{"compound": "Laves phase Bi2Cs", "space_group": "Fd-3m", "system": "cadmium at the bismuth position, site fraction 1/16", "method": "r2SCAN", "lattice constant a [Å]": 9.741, "mean distance from the doped site to its 6 nearest neighbours [Å]": 3.429, "change in volume per atom [%]": -0.528}
{"compound": "wurtzite AlN", "space_group": "P63mc", "system": "O substituting for N, under +2.4% of biaxial strain in the (0001) plane, 1 in 24", "method": "PBEsol", "lattice constant a [Å]": 3.189, "lattice constant c [Å]": 4.932, "mean distance from the doped site to its 4 nearest neighbours [Å]": 1.979, "change in volume per atom [%]": 0.531}
{"compound": "S4Ta2Zn", "space_group": "P-3m1", "system": "cadmium at the zinc position, site fraction 1/4", "method": "PBE+D3(BJ)", "lattice constant a [Å]": 3.360, "lattice constant c [Å]": 12.27, "mean distance from the doped site to its 6 nearest neighbours [Å]": 2.607, "change in volume per atom [%]": 1.677}
{"compound": "NbO8Rb3", "space_group": "I-42m", "system": "phosphorus at the oxygen position (site 1 of 2), site fraction 1/16", "method": "r2SCAN", "lattice constant a [Å]": 7.241, "lattice constant c [Å]": 8.119, "mean distance from the doped site to its nearest neighbour [Å]": 1.646, "change in volume per atom [%]": 5.858}
{"compound": "GeSi2", "space_group": "I-4m2", "method": "PBE", "lattice constant a [Å]": 3.939, "lattice constant c [Å]": 16.66}
{"compound": "ScInN2", "space_group": "Pmm2", "system": "Sn substituting for In (site 1 of 3), 1 in 6", "method": "PBEsol", "lattice constant a [Å]": 3.234, "lattice constant b [Å]": 4.585, "lattice constant c [Å]": 9.654, "mean distance from the doped site to its 6 nearest neighbours [Å]": 2.250, "change in volume per atom [%]": 0.196}
{"compound": "rutile-type nickelous fluoride", "method": "PBEsol", "lattice constant a [Å]": 4.629, "lattice constant c [Å]": 3.040, "observed": "a = 4.65, c = 3.08 Å (rutile)"}
{"compound": "GeSi7", "space_group": "R3m", "system": "aluminum at the germanium position, site fraction 1/4", "method": "LDA", "lattice constant a [Å]": 3.844, "lattice constant c [Å]": 37.85, "mean distance from the doped site to its 4 nearest neighbours [Å]": 2.405, "change in volume per atom [%]": 0.506}
{"compound": "Hg3S5SeZn3", "space_group": "P3m1", "method": "PBEsol", "lattice constant a [Å]": 3.970, "lattice constant c [Å]": 19.99}
{"compound": "IrLaSi3", "space_group": "I4mm", "method": "r2SCAN", "lattice constant a [Å]": 4.287, "lattice constant c [Å]": 9.868, "observed": "a = 4.282, c = 9.838 Å (diffraction)"}
{"compound": "CSnZr2 MAX phase", "space_group": "P63/mmc", "method": "r2SCAN", "lattice constant a [Å]": 3.376, "lattice constant c [Å]": 14.66, "observed": "a = 3.35, c = 14.57 Å (MAX phase)"}
{"compound": "SrAgNiAs2", "space_group": "I-4m2", "system": "under +2% of biaxial strain in the (001) plane", "method": "PBEsol", "lattice constant a [Å]": 4.340, "lattice constant c [Å]": 10.34}
{"compound": "Pb6S5Se", "space_group": "C2/m", "method": "PBE", "lattice constant a [Å]": 13.49, "lattice constant b [Å]": 6.035, "lattice constant c [Å]": 8.537, "density [g/cm³]": 7.465, "mean distance to the nearest neighbour [Å]": 2.995, "β of the conventional cell [°]": 108.4}
{"compound": "As5Ga2In4P", "space_group": "P3m1", "system": "tin at the arsenic position (site 2 of 5), site fraction 1/15", "method": "PBEsol", "lattice constant a [Å]": 4.183, "lattice constant c [Å]": 20.77, "mean distance from the doped site to its 4 nearest neighbours [Å]": 2.734, "change in volume per atom [%]": 1.246}
{"compound": "BiGe2InSe5", "space_group": "P3m1", "system": "antimony at the germanium position (site 2 of 2), 12.5% Sb substitution", "method": "rev-vdW-DF2", "lattice constant a [Å]": 4.025, "lattice constant c [Å]": 16.46, "mean distance from the doped site to its 3 nearest neighbours [Å]": 2.737, "change in volume per atom [%]": 0.706}
{"compound": "CdMgO4Zn2", "space_group": "P3m1", "method": "PBEsol", "lattice constant a [Å]": 3.305, "lattice constant c [Å]": 10.84}